First-principles data

| Formula | Symmetry | System | Functional | Remark | Average volume per atom [Å3/atom] | expt. |
|---|---|---|---|---|---|---|
| ZrNbCu2 | Amm2 | - | GGA-PBE | - | 16.4 | - |
| orthorhombic In₄P₂AsSb | Pmm2 | - | GFN1-xTB (tight binding) | - | 28.7 | - |
| rhombohedral Nb₂Ti₂HfN₅ | R3m | uniaxial strain ε = -1% along [112̄0] | SevenNet-0 (machine-learned potential) | - | 10.6 | - |
| orthorhombic W₂O₃S₃ | Cmm2 | uniaxial strain ε = +1% along [010] | PBE+D3(BJ) | - | 22.1 | - |
| cubic Ir₂P (diiridium phosphide) | Fm3̄m | - | PET-OMat-S (machine-learned potential) | - | 14.6 | volume = 14.19 Å³/atom (diffraction) |
| Pb3Zn3S2Se4 | P4mm | - | r2SCAN meta-GGA | - | 24.4 | - |
| tetragonal Fe₃Mn | P4/mmm | - | GGA-PBEsol | - | 10.8 | - |
| monoclinic Sn₃Cu₂Ag₁₀Sb | Pm | uniaxial strain ε = -1.6% along [010] | GGA-PBE | - | 18.6 | - |
| tetragonal V₂S₅ (vanadium(V) sulfide) | I4/mmm | - | PET-MAD-S 1.6 (machine-learned potential) | - | 28.7 | - |
| fcc columbium | - | - | CHGNet 0.3.0 (machine-learned potential) | - | 18.9 | Nb (Im-3m): volume = 17.98 Å³/atom (diffraction) |
| Mg2SSe | P3m1 | - | GGA-PBEsol | - | 24.3 | - |
| rhombohedral ordered AlP₀.₅As₀.₅ | R3m | at a pressure of 1.5 GPa | DFT-LDA | - | 20.8 | - |
| orthorhombic Nb₂ZrN₃ | Immm | -1.2% (100) biaxial strain | GGA-PBE | - | 11.1 | - |
| monoclinic Na₄SiGeO₆ | Cm | at a pressure of 3 GPa | GGA-PBE | - | 13.3 | - |
| cubic Ga₄Mn | Im3̄m | - | GGA-PBEsol | - | 17.0 | - |
| orthorhombic Ba₂SnO₄ (dibarium stannate) | Pnma | - | r2SCAN meta-GGA | - | 19.0 | Ba2SnO4 (I4/mmm): volume = 16.17 Å³/atom (diffraction) |
| Ga2AlN3 | P3m1 | P3m1 order with 17% unlike pairs | PET-OMAD-S+D3(BJ) (machine-learned potential) | - | 10.9 | - |
| cubic AgZr₃ | Pm3̄m | - | PET-OMat-S (machine-learned potential) | - | 21.5 | AgZr3 (P4/mmm): volume = 20.78 Å³/atom (diffraction) |
| monoclinic Al₂LuLaO₆ | P2₁/c | - | SevenNet-l3i5 (machine-learned potential) | - | 13.0 | - |
| WNbSi2 | Immm | - | PET-OMat-S (machine-learned potential) | - | 15.3 | - |
| trigonal ScB₅N₆ | P3m1 | - | GFN1-xTB (tight binding) | - | 10.0 | - |
| orthorhombic AlIrCoTi | Pmmm | -2% (010) biaxial strain | GGA-PBE | - | 13.3 | - |
| hexagonal CuScO₂ (copper scandium oxide) | P6̄m2 | at a pressure of 2.5 GPa | rigid-ion Morse (force field) | - | 11.0 | CuScO2 (P63/mmc) at ambient pressure: volume = 12.78 Å³/atom (200 K, diffraction) |
| monoclinic ordered HfS₁.₂₅Se₀.₇₅ | Cm | - | GGA-PBEsol | - | 23.0 | - |
| cubic Mn₃GaN (manganese gallium nitride) | Pm3̄m | spin polarisation off | GGA-PBEsol | - | 10.2 | Mn3GaN (Pm-3m): volume = 11.85 Å³/atom (diffraction) |
| tetragonal Lu₂MgO₄ | I4/mmm | at a pressure of 6 GPa | MACE-MPA-0+D3(BJ) (machine-learned potential) | - | 10.8 | - |
| Cu2AuSn | F-43m | - | GGA-PBE | - | 16.6 | - |
| ZrNBr | Cmmm | at 6 GPa | PET-OMat-S (machine-learned potential) | - | 18.5 | ZrNBr (Pmmn) at ambient pressure: volume = 21.37 Å³/atom (diffraction) |
| rhombohedral ordered K₀.₅Na₀.₅F | R3̄m | - | GGA-PBEsol | - | 15.3 | - |
| Hf3ZrO8 | P-42m | - | PET-OMAD-S (machine-learned potential) | - | 10.9 | - |
| monoclinic K₂SnBr₆ (potassium hexabromostannate(IV)) | P2₁/c | -0.5% (001) biaxial strain | SevenNet-l3i5 (machine-learned potential) | doubtful: it relaxed to a cell whose proportions differ from the given one's by over 8% | 36.7 | - |
| beta-FeB | Pnma | -2.4% biaxial strain in the (100) plane | GGA-PBE | - | 7.8 | unstrained FeB (Pnma): volume = 8.23 Å³/atom (300 K, diffraction) |